| Compound | Space group | Case | experiment | Functional | Remark | Result |
|---|---|---|---|---|---|---|
| LiTaIrAl | F-43m | P = 12 GPa | - | r²SCAN | - | static dielectric constant ε0 29 |
| MnCo2Sn4 | R-3m | - | - | r²SCAN | - | E_form 0.3 eV/atom |
| LaYCN2O2 | P3m1 | P = 20 GPa | - | HSE06 | - | theoretical minimum direct band gap 5.390 eV |
| TiCo3Zn2 | P4/mmm | - | - | r²SCAN | - | K0 189 GPa |
| MgCd2Hg2S5 | Imm2 | - | - | TASK | - | theoretical minimum direct band gap 1.656 eV |
| In2Sb2SeSTe4 | Cm | - | - | r2SCAN+D4 | doubtful | reciprocal of the direction-averaged inverse hole effective mass 0.582 m0 |
| CdGaAlSTe3 | P1 | - | - | GGA-PBEsol | - | theoretical energy band gap 1.6 eV |
| As4S3O | P1 | +3% biaxial strain in the (001) plane | - | r2SCAN+D3(BJ) | - | maximum first-shell bond length around sulfur 2.352 angstrom; strain along the (001) plane normal -1.820 % |
| cubic Laves phase TiCo2 | - | (110)-plane biaxial strain: +3% | - | r²SCAN | - | volumetric mass density 7.450 g cm⁻³; mean NN distance 2.448 angstrom; shortest Ti nearest-neighbour distance 2.703 angstrom; maximum first-shell bond length around titanium 2.915 angstrom; strain along the (110) plane normal -2.140 % |
| Ba2CaSbBr2Cl | P4/mmm | - | - | rev-vdW-DF2 | without LO-TO splitting | maximum zone-center phonon frequency (no LO-TO splitting) 149 1/cm |
| Pb3Se2Te | C2/c | - | - | GGA-PBEsol | - | E_form -0.5 eV/atom |
| TaZn2Al | P4/mmm | - | - | GGA-PBEsol | - | lowest zone-center optical phonon frequency (negative if imaginary) 145.5 1/cm |
| ZrSnBr8 | P2 | - | - | r2SCAN+D3(BJ)-ATM | - | theoretical minimum direct band gap 1.940 eV |
| CuAlSe2 | P42/m | +1.5% biaxial strain in the (001) plane | unstrained CuAlSe2 (I-42d): volume 21.54 Å³/atom (diffraction) | r2SCAN+rVV10 | - | cell volume per atom 26 Å³ per atom |
| Ca2Mg2Au4AlGa | C222 | (010)-plane biaxial strain: -4.5% | - | r²SCAN | - | lattice parameter a 5.656 angstrom; b-axis length 12.62 angstrom; cell length c 5.655 angstrom; volumetric mass density 8.340 g cm⁻³; mean NN distance 2.738 angstrom; shortest Al nearest-neighbour distance 2.623 angstrom |
| CuAl2-type In2Cu | I4/mcm | +1.5% shear strain between [001] and [100] | - | HSE06 | - | N(E) within ~0.2 eV of EF 0.274 states/eV per atom; strain energy 0.714 meV/atom; shear stress 0.544 GPa |